We ran r²SCAN on rutile CuF₂ (P4₂/mnm) and found that its density of states within about 0.4 eV of the Fermi level is 0.205 states/eV per atom, its spin polarisation near the Fermi level is -98.81 % and its largest spin moment on one atom is 0.802 μB. Experiment gives CuF2 (monoclinic distorted rutile, P21/c) an ordered moment of 0.75 μB (for Cu, neutron powder diffraction). We ran HLE17 on BaSrNi2Zn2Si4 (C222) and found that its density of states within about 0.4 eV of the Fermi level is 0.453 states/eV per atom. When BaAg₂Ge₂ (I4/mmm) is calculated with WC, the density of states within about 0.4 eV of the Fermi level is 0.371 states/eV per atom. When V₂Pd (P4/nmm) is calculated with TASK, the density of states within about 0.4 eV of the Fermi level is 0.844 states/eV per atom. We ran r²SCAN on HfPtCo₄ (F4̄3m) and found that its density of states within about 0.4 eV of the Fermi level is 1.082 states/eV per atom, its spin polarisation near the Fermi level is -63.72 % and its largest spin moment on one atom is 1.794 μB. When YCoFeGe₂ (I4̄m2) is calculated with GGA-PBEsol, the density of states within about 0.4 eV of the Fermi level is 0.716 states/eV per atom. When La2Lu2SiGeO (I4mm) (1 + 1 superlattice) is calculated with optPBE-vdW, the density of states within about 0.4 eV of the Fermi level is 0.745 states/eV per atom. We ran DFT-LDA on Cu₆TiIn (Pmm2) (1/1 SL) and found that its density of states within about 0.4 eV of the Fermi level is 0.525 states/eV per atom.